Calculated properties

Calculations on Cr5CuSe8 (No. 119) with r2SCAN+rVV10 yield an electronic DOS in a window of about ±0.4 eV centered on the Fermi energy of 0.275 states/eV per atom, a spin polarization near the Fermi level of 89.68 % and a maximum local spin moment of 3.412 μB.

With PBEsol, we obtain for NiCo3Ir (No. 160) a net spin moment of 1.16 μ_B/atom.

With PBEsol, we obtain for Sn2Ga2Au5 (No. 2) a mean atomic volume of 19.7 Å3/atom.

With r²SCAN, we obtain for Rh3Ru(110) (No. 123) (7.5 Å film) a vacuum work function of 5.05 eV.

With TASK, we obtain for the (0001) surface of Rh2In3 (P-3m1) (10.9 Å film) a vacuum work function of 4.24 eV.

Calculations on Pt2Nb(110) (No. 71) (6.8 Å film) with HSE06 yield an electronic DOS in a window of about ±0.2 eV centered on the Fermi energy of 0.433 states/eV per atom.

With PBEsol, we obtain for Al2Y4O(100) (No. 139) (9.1 Å film) a surface energy σ of 1.19 J/m2.

Calculations on the (10-10) surface of WRh5 (P-62m) (16.3 Å film) with MACE-MPA-0 (machine-learned potential) yield a surface energy σ of 2.58 J/m2.

With PBEsol, we obtain for the neutral Pt_Ir defect in Ga2PtIrBa (No. 129) (30-atom cell, from the pure elements) an E_f of -0.87 eV.

Calculations on the (10-11) surface of SrRu2O6 (P63/mcm) (4.1 Å film) with HISS yield a calculated band gap of 0.75 eV. When bulk SrRu2O6 (P-31m) is measured, the band gap is 0.4 eV (single crystal, 10 K, Ru L3 RIXS).

With SOGGA, we obtain for the Se_Cl defect in PbFCl-type GdOCl (1 in 8) (remark: doubtful: it includes the strain energy of another functional's geometry) a ΔE_sub of 3.13 eV.

Calculations on Nb2Hf2CN2(010) (No. 44) (4.5 Å film) with r²SCAN yield a surface energy σ of 1.85 J/m2.

With BEEF-vdW, we obtain for HgIn4Te3(110) (No. 13) (11.1 Å film) a vacuum work function of 4.62 eV.

Calculations on AgY4La(110) (No. 123) (10.1 Å film) with HISS+SOC (remark: doubtful: it includes the strain energy of another functional's geometry) yield a surface energy σ of 0.86 J/m2.

With HSE06, we obtain for the neutral B_i defect in RhRuSr2Si2 (No. 115) (24-atom cell) an electronic DOS in a window of about ±0.4 eV centered on the Fermi energy of 0.317 states/eV per atom.

Calculations on SrPo (No. 225) with HSE06 yield a length of lattice vector a of 6.846 Å, a volumetric mass density of 6.141 g/cm3, an average nearest-neighbor distance ⟨d_NN⟩ of 3.423 Å and a shortest interatomic distance d_min of 3.423 Å. In experiments on it, a = 6.796 Å (NaCl type, 298 K) and the density is 6.3 g/cm³ (halite type).

With MACE-MPA-0 (machine-learned potential), we obtain for Ir3MoTi3Hf (No. 15) a ΔE_f of -0.76 eV per atom.

With r²SCAN, we obtain for the Bi_Cd defect (next to 1 Se and 3 Te) in ordered CdSe0.5Te0.5 (No. 156) (1 in 16) a length of lattice vector a of 4.490 Å, a lattice constant c of 14.91 Å, a mean distance between the dopant and its 4 nearest neighbours of 3.025 Å and a change in average atomic volume of 1.740 %.

Calculations on Zn4Cd2Mg6Te9S3 (No. 6) with TM (remark: doubtful: it includes the strain energy of another functional's geometry) yield a ΔE_f of -0.63 eV per atom.

With HSE06, we obtain for MgHg2SSe2 (P1) a mean atomic volume of 27.1 Å3/atom.

Calculations on the (100) surface of Ni8Sb (I4/mmm) (11.3 Å film) with PBEsol+DMFT yield a maximum long-time d-shell magnetic moment in the paramagnetic phase of 0.633 μB, a maximum instantaneous local moment of a d shell of 1.038 μB and a QP mass enhancement of 2.162.

With LDA, we obtain for Sc2S2Te(010) (No. 71) (10.1 Å film) an E_vac − E_VBM of 5.80 eV.

With r²SCAN, we obtain for PdIrGe(100) (No. 129) (9.6 Å film) a vacuum work function of 5.02 eV.

With LDA, we obtain for the Ag_Bi defect in BiZr6Sb (No. 200) (1 in 4) (remark: doubtful: it includes the strain energy of another functional's geometry) a ΔE_sub of 0.82 eV.